Computed values

kesterite Cu2ZnGeS4 (I-4), Ge(3d) photoemission peak, reference: germanium, in space group 227; DFT (r2SCAN); binding energy E_B (E_VBM = 0): 30.58 eV; core-electron binding energy shift (ΔCEBE): 1.22 eV; initial-state CLS: 1.10 eV; relaxation contribution to the binding energy shift: 0.13 eV
Sn2Se3S (P-1), hole carriers; HSE06 + spin-orbit coupling; S (300 K, doping 1e+18 cm⁻³): 649 uV/K; S (300 K, doping 1e+19 cm⁻³): 453 uV/K; S (300 K, doping 1e+20 cm⁻³): 270 uV/K; S (300 K, doping 1e+21 cm⁻³): 108 uV/K
Cu2ZnSiTeS3 (Cm), free carriers (electrons); HSE06 + spin-orbit coupling; (PF/τ)_max (300 K, abs(S) ≥ 100 μV/K): 2.8 ×10¹⁰ W/(m K² s); (PF/τ)_max (600 K, abs(S) ≥ 100 μV/K): 14 ×10¹⁰ W/(m K² s); (PF/τ)_max (900 K, abs(S) ≥ 100 μV/K): 39 ×10¹⁰ W/(m K² s)
CdSO4 (Cmcm); DFT (r2SCAN); theoretical band-gap energy: 3.8 eV
Ag3HfF7 (Cm); hybrid DFT (HSE06); ion-clamped dielectric constant: 2.69; index of refraction: 1.64; optical birefringence: 0.028; normal-incidence reflectivity from ε_∞: 0.059; optical polarizability: 13.6 Å³ per formula unit
AgMgInSe3 (Cm); HSE06 + spin-orbit coupling; undoped thermopower at 900 K with ∇T along the direction of best electrical conduction: -159 uV/K; Seebeck coeff. (intrinsic, 2nd most conductive direction, 900 K): -631 uV/K; intrinsic Seebeck coefficient along the least conductive principal axis at 900 K: -699 uV/K
LaInO3 (P21/m), evaluated at temperature T = 600 K; DFT (r2SCAN); upper cut-off frequency enclosing 50% of the integrated spectral thermal conductivity κ(ω) for 100 nm grains: 66 cm-1; upper cut-off frequency enclosing 90% of the integrated spectral thermal conductivity κ(ω) for 100 nm grains: 221 cm-1
FeAl3 (P42/mnm); HSE06 + spin-orbit coupling; intrinsic carrier concentration at 300 K: 1.1e+14 cm⁻³; intrinsic carrier concentration at 600 K: 1.9e+17 cm⁻³; intrinsic carrier concentration at 900 K: 3.3e+18 cm⁻³
Ba3YScS6 (R-3c), evaluated at temperature T = 300 K; r2SCAN+rVV10; phonon thermal conductivity (κ_ph): 2.3 W m⁻¹ K⁻¹; isotopically pure lattice thermal conductivity: 2.3 W m⁻¹ K⁻¹; lattice thermal conductivity including grain-boundary scattering (100 nm grains): 1.6 W m⁻¹ K⁻¹; lattice thermal diffusivity α_L: 1.6 mm²/s; ρc_v: 1.47 MJ/(m³ K); anharmonic phonon linewidth as a percentage of phonon frequency (weighted by heat capacity): 2.1
Tl3Ga9O2S13 (P-6); DFT (r2SCAN); average self-force constant of Tl: 13 N/m; average self-force constant of Ga: 210 N/m; average self-force constant of O: 229 N/m; average self-force constant of S: 145 N/m
Sr(ClO4)2·4H2O (P-1), hole carriers; HSE06 + spin-orbit coupling (remark: The holes are so heavy that they may hop rather than move in bands, which the calculation assumes); S (600 K, doping 1e+18 cm⁻³): 857 uV/K; S (600 K, doping 1e+19 cm⁻³): 659 uV/K; S (600 K, doping 1e+20 cm⁻³): 460 uV/K; S (600 K, doping 1e+21 cm⁻³): 263 uV/K
LiNbO3-type MgSnO3, evaluated at temperature T = 600 K; DFT (r2SCAN); κ_L,a: 7.3 W m⁻¹ K⁻¹; lattice thermal conductivity along the b axis: 7.3 W m⁻¹ K⁻¹; c-axis lattice thermal conductivity: 9.0 W m⁻¹ K⁻¹
SnTa3S6 (P63/mcm); r2SCAN + spin-orbit coupling (remark: The undoped crystal's own electrons and holes change the coefficient by 10 μV/K or more up to 10²¹ per cm³ at 300 K, up to 10²¹ at 600 K and up to 10²¹ at 900 K, and the second set's often at heavier doping and lower temperature too. Those values hang on the overlap, and on giving electrons and holes the same relaxation time. r2SCAN can close a real gap. HSE06 gives these bands no gap); thermoelectric power of the undoped crystal at 300 K with density-of-states scattering: -1 uV/K; thermoelectric power of the undoped crystal at 600 K with density-of-states scattering: -5 uV/K; thermoelectric power of the undoped crystal at 900 K with density-of-states scattering: -8 uV/K
BaCu2GeS4 (P3121); DFT (r2SCAN); theoretical lowest direct bandgap: 1.46 eV; vs experimental value: band gap = 2.49 eV (UV-vis diffuse reflectance)
Cr2MoO6 (P42/mnm); r2SCAN+U; shortest Mo–O distance: 1.90 Å; shortest Cr–O distance: 1.95 Å
Ba3Rh(BO3)3 (R-3); DFT (r2SCAN); Froehlich coupling parameter of the electron polaron: 6.92; dimensionless Fröhlich hole–phonon coupling constant: 12.4; effective longitudinal optical phonon frequency: 48 meV